YRu2CP in Cmcm, (100) surface, 3.7 Å film / hybrid DFT (HSE06) (remark: doubtful: it includes the strain energy of another functional's geometry) / E_surf 1.96 J/m2
NbW3 in P42/mmc, manganese replacing niobium, substituted fraction x = 1/8 / hybrid DFT (HSE06) / electronic DOS in a window of about ±0.4 eV centered on the Fermi energy 0.479 states/eV per atom
tungsten diboride in R-3m, neutral interstitial oxygen atom, supercell size: 36 atoms / r2SCAN+rVV10 / electronic DOS in a window of about ±0.4 eV centered on the Fermi energy 0.178 states/eV per atom
AgAuMg2 in Fm-3m, calcium replacing magnesium, substituted fraction x = 1/16 / hybrid DFT (HSE06) (remark: doubtful: it includes the strain energy of another functional's geometry) / substitutional energy 0.30 eV
Ti3Cu3O in Fd-3m, Se substituting for O, 1 in 4 / DFT (r2SCAN) / a 11.38 Å / average distance from the dopant site to its 6 nearest neighbors 2.393 Å / change in cell volume per atom 5.501 %
GaPdRhZn, (110) slab, approx. thickness 8 Å, Cd instead of the outermost Ga / BLYP (remark: doubtful) / electronic DOS in a window of about ±0.2 eV centered on the Fermi energy 0.442 states/eV per atom
BaHfSe3(001) surface in Cmcm, film 13.0 angstroms in thickness / r2SCAN+SOC (remark: doubtful: it includes the strain energy of another functional's geometry) / E_surf 0.42 J/m2
InZnZr2 in P4/mmm, neutral indium antisite on the zinc site, supercell size: 32 atoms / hybrid DFT (HSE06) / electronic DOS in a window of about ±0.4 eV centered on the Fermi energy 0.663 states/eV per atom
S4Te3Zn7 in R3m / HISS / theoretical max. energy gap near EF 1.499 eV / theoretical HOMO-LUMO gap 1.499 eV
Ag3PS4 in Pmn21, Ta substituting for Ag (site 1 of 2), 1 in 12 / r2SCAN+rVV10 / theoretical max. energy gap near EF 0.739 eV / theoretical HOMO-LUMO gap 0.739 eV [observed: undoped Ag3PS4 (Pmn21): band gap 2.43 eV (powder, diffuse reflectance)]
Pd2SiY in P63/mmc, neutral native yttrium interstitial, 32-atom cell, chemical potentials of the pure elements / DFT (LDA) (remark: doubtful: it includes the strain energy of another functional's geometry) / defect formation enthalpy ΔHf 0.60 eV
CdPb2S2Se in P1, phosphorus replacing selenium, substituted fraction x = 1/5 / hybrid DFT (HSE06) / theoretical max. energy gap near EF 0.865 eV / theoretical HOMO-LUMO gap 0.000 eV
Pd8AuSn2 in P-1, Al substituting for Sn, 1 in 6 / DFT-PBEsol / electronic DOS in a window of about ±0.4 eV centered on the Fermi energy 0.515 states/eV per atom
Al4As3GaSb2 in I-4m2, neutral arsenic antisite on the antimony site, supercell size: 30 atoms / hybrid DFT (HSE06) / theoretical max. energy gap near EF 1.576 eV / theoretical HOMO-LUMO gap 1.576 eV
Co5IrNi(100) surface in I4mm, film 5.1 angstroms in thickness / DFT-PBEsol / ⟨dNN⟩ 2.365 Å
Ni2In2Bi in P3m1, (11-20) surface, 6.6 Å film / hybrid DFT (HSE06) / theoretical bandgap 0.00 eV
2H-barium nickelate, bromine replacing oxygen, doped with 8.33% bromine / mTASK / total magnetic moment per cell 1 μB / maximum atom-resolved spin moment 0.892 μB
NaNbO7ScV in P1 / PET-OMat-S (machine-learned potential) / Voigt–Reuss–Hill shear modulus 31.22 GPa / Hill Young's modulus EH 82.78 GPa / maximum phonon frequency at Γ (simulation cell) 865.9 cm-1 / mixing energy relative to ScNaV2O7 and ScNaNb2O7 in the C2 structure 7.167 meV per atom / Poisson's ratio from the Hill-averaged bulk and shear moduli 0.326 / polycrystalline longitudinal sound velocity 5.999 km/s
Al2AuZr, (001) slab, ca. 13 Å thick, in the ordered crystal's own setting, outermost Al sites occupied by Sn / optB88-vdW / work function Φ 4.49 eV
Sr2MnS2F2 in P-4m2, Cr substituting for Mn, 1 in 4 / DFT-PBEsol / theoretical max. energy gap near EF 0.602 eV / theoretical HOMO-LUMO gap 0.122 eV
Pb4S3Se in P21/m, (001) surface, 11.9 Å film / N12-SX / theoretical bandgap 1.94 eV
tavorite-type FO4PV / HISS / theoretical HOMO-LUMO gap 3.987 eV / maximum atom-resolved spin moment 0.863 μB
LaAg2Sn2 in I4/mmm, (100) surface, 9.0 Å film / DFT-PBEsol / work function Φ 3.92 eV
CdMg2S3SeZn in P4/mmm / DFT (r2SCAN) / elastic constant C33 141.2 GPa / elastic constant C44 48.10 GPa / Poisson's ratio from the Hill-averaged bulk and shear moduli 0.256 / polycrystalline longitudinal sound velocity 5.693 km/s / transverse acoustic velocity vT in polycrystalline form 3.262 km/s / Debye temperature from elastic constants 405.6 K
Au7In2Ga2 in C2/m / DFT (LDA) (remark: doubtful: it includes the strain energy of another functional's geometry) / ΔEf -0.17 eV/atom
InN6Sc5 in Pmmm, neutral scandium monovacancy (site 3 of 3), supercell size: 24 atoms / hybrid DFT (HSE06) / theoretical max. energy gap near EF 2.091 eV / theoretical HOMO-LUMO gap 0.000 eV
IrPd2Te6 in P-31m, neutral palladium monovacancy, 27-atom cell, chemical potentials of the pure elements / DFT-PBEsol / defect formation enthalpy ΔHf 1.54 eV
Cr3Fe3GeAs2 in P-62m / DFT-PBEsol / magnetic moment 0.53 Bohr magnetons per atom
Rh2Sr(10-10) surface in P63/mmc, film 14.0 angstroms in thickness / hybrid DFT (HSE06) / electronic DOS in a window of about ±0.2 eV centered on the Fermi energy 0.668 states/eV per atom
Mg5S4Se in I4/mmm, (100) surface, 5.6 Å film / rSCAN / theoretical Eg^dir 0.383 eV
Ba8CuPd3 in R-3m, nickel replacing palladium, substituted fraction x = 1/6 / hybrid DFT (HSE06) / electronic DOS in a window of about ±0.4 eV centered on the Fermi energy 0.649 states/eV per atom
AlN4NbW2(11-20) surface in P3m1, film 7.5 angstroms in thickness / DFT-PBEsol / work function Φ 3.84 eV